Computed values

compound & symmetry & case & method & remark & result & measured \\
\hline
L12 LuPd3 & - & - & DFT (PBEsol) & doubtful & DOS near EF (about ±0.4 eV) 0.530 states/eV per atom & - \\
YTlGe & Cmcm & (010) surface, 5.2 Å film & DFT (PBE) & - & workfunction 3.68 eV & - \\
B11 TiCu & - & (001) surface plane, film thickness 11.8 Å & BLYP & - & theoretical energy band gap 0.00 eV & - \\
Pb2SeTe & No. 2 & (001) surface plane, film thickness 14.5 Å & DFT (PBEsol) & - & surface energy 0.39 J m-2 & - \\
Co3Ni2 & C2/m & (001) surface, 3.9 Å film & DFT (PBEsol) & - & magnetic moment per atom 1.40 μB per atom & - \\
titanium (Ti) & - & (10-10) film, thickness: approx. 11 Å & DFT (PBEsol) & - & DOS near EF (about ±0.2 eV) 1.339 states/eV per atom & - \\
Cu2ZnPbS4 & No. 82 & - & DFT (PBE) & - & DOS near EF (about ±0.2 eV) 0.358 states/eV per atom & - \\
Al2InGa2P3As2 & Cm & (010) surface, 6.0 Å film & SevenNet-0 (machine-learned potential) & - & surface energy 0.64 J m-2 & - \\
FeCo2Pt & No. 12 & (010) surface plane, film thickness 7.7 Å & EAM (force field) & - & surface energy 2.57 J m-2 & - \\
MoN & P63/mmc & Sn substituting for Mo (site 2 of 2), 1 in 16 & DFT (PBE) & - & DOS near EF (about ±0.4 eV) 0.424 states/eV per atom & - \\
germanium (Ge) & - & (111) surface plane, H-terminated 13.3 Å slab & hybrid DFT (HSE06) & - & VBM depth below vacuum 4.79 eV & - \\
Ag4Al3GaO8 & No. 166 & - & SevenNet-l3i5 (machine-learned potential) & - & G_Hill 50.91 GPa; isotropic Young's modulus in the Voigt–Reuss–Hill (VRH) scheme 137.4 GPa; elastic tensor component C11 256.6 GPa; elastic tensor component C12 83.14 GPa; elastic tensor component C13 74.82 GPa; elastic tensor component C33 417.2 GPa & - \\
Cd4Hg2S3Se3 & No. 156 & neutral Se-on-S antisite (Se(S)) (next to 1 Cd and 3 Hg), supercell size: 36 atoms & HSE06@PBE & - & theoretical widest band gap in the vicinity of the Fermi level 0.866 eV; theoretical energy gap between occupied and unoccupied states 0.866 eV & - \\
ferroelectric orthorhombic hafnium oxide & - & (100) surface plane, film thickness 10.5 Å & DFT (LDA) & doubtful: it includes the strain energy of another functional's geometry & surface energy 1.91 J m-2 & - \\
VS2 & P-3m1 & - & PBE+D3(BJ) & - & a 3.140 Å; unit-cell parameter c 5.607 Å; density ρ 3.990 g/cm³; average nearest-neighbor distance ⟨dNN⟩ 2.332 Å; mean interlayer distance 5.607 Å & a = 3.231, c = 5.709 Å (powder, 5 K, synchrotron X-ray diffraction) \\
lithium cobalt oxide (LiCoO2) & No. 123 & (110) surface plane, film thickness 8.3 Å & WC & - & magnetic moment per atom 0.58 μB per atom & - \\
MgSn3O4 & No. 107 & sheet, 1 monolayer & vdW-DF-C09 & - & cleavage energy Ecl 0.54 J m-2 & - \\
Na6PBi & No. 187 & neutral vacancy on the Na sublattice (V(Na)) (11-fold site), relative to the pure elements, supercell of 24 atoms & AM05 & doubtful: it includes the strain energy of another functional's geometry & ΔEf 0.90 eV & - \\
Ga2S2Te & No. 109 & neutral vacancy on the Ga sublattice (V(Ga)), supercell size: 30 atoms & vdW-DF-cx & doubtful: the moment doesn't fit the electron count, so bands are partly filled on this k-mesh & total spin magnetic moment of the cell 0.680 μ_B; max. atomic spin moment ms 0.250 μ_B & - \\
ζ-niobium pentoxide & - & neutral vacancy on the O sublattice (V(O)) (next to 2 Nb), 28-atom cell, O-rich growth conditions & PW91 & doubtful: it includes the strain energy of another functional's geometry & ΔEf 5.77 eV & - \\
rocksalt cesium chloride & - & (110) surface plane, film thickness 7.3 Å & PBEsol+D3(BJ) & doubtful: it includes the strain energy of another functional's geometry & surface energy 0.36 J m-2 & - \\
ZnAl6SnN8 & No. 6 & neutral vacancy on the N sublattice (V(N)) (site 4 of 6), supercell size: 32 atoms & TPSS & - & total spin magnetic moment of the cell 1 μ_B; max. atomic spin moment ms 0.097 μ_B & - \\
Hf2NbCN2 & Pmm2 & O substituting for N (site 3 of 4), 12.5% O & DFT (PBEsol) & - & a 3.180 Å; length of lattice vector b 4.479 Å; unit-cell parameter c 9.566 Å; avg. dopant–NN distance (6 neighbors) 2.350 Å; relative change in volume per atom 0.435 % & - \\
Ga2CO & No. 156 & - & WC & - & theoretical energy band gap 0.00 eV & - \\
SnGeSeTe & No. 160 & I-for-Te substitution (I(Te)), 1 out of 7 & DFT (PBE) & - & a 4.231 Å; unit-cell parameter c 22.39 Å; avg. dopant–NN distance (3 neighbors) 3.127 Å; relative change in volume per atom 0.772 % & - \\
Ga2Al2SiO8 & No. 12 & - & optB88-vdW & - & theoretical widest band gap in the vicinity of the Fermi level 3.617 eV; theoretical energy gap between occupied and unoccupied states 3.617 eV & - \\
HfTi2Si3C6 & No. 157 & - & RPBE & - & theoretical widest band gap in the vicinity of the Fermi level 1.164 eV; theoretical energy gap between occupied and unoccupied states 1.164 eV & - \\
zincblende SiGe & - & - & GFN1-xTB (tight binding) & - & isotropic aggregate VP 5.957 km s⁻¹; transverse acoustic velocity vT in polycrystalline form 3.283 km s⁻¹; θD^el 382.2 K & - \\
AlAs & - & (110) film, about 14 Å thick, with N for the outermost As & DFT (PBEsol) & - & average nearest-neighbor distance ⟨dNN⟩ 2.236 Å; thickness between the outermost atoms 10.65 Å; dNN between a substituted site and the rest of the film 1.859 Å & - \\
disilicon dinitride oxide (Si2N2O) & - & (110) film, thickness ≈ 14 Å, P substituted for the outermost N & HSE06@PBE & - & electron affinity 3.50 eV & - \\
MoSi3C4 & No. 156 & (11-20) surface plane, film thickness 4.7 Å & DFT (PBE) & - & surface energy 2.24 J m-2 & - \\
Sn2Ge3Si3 & No. 1 & neutral vacancy on the Si sublattice (V(Si)) (site 1 of 3), relative to the pure elements, supercell of 32 atoms & DFT (r2SCAN) & doubtful: it includes the strain energy of another functional's geometry & ΔEf 2.15 eV & - \\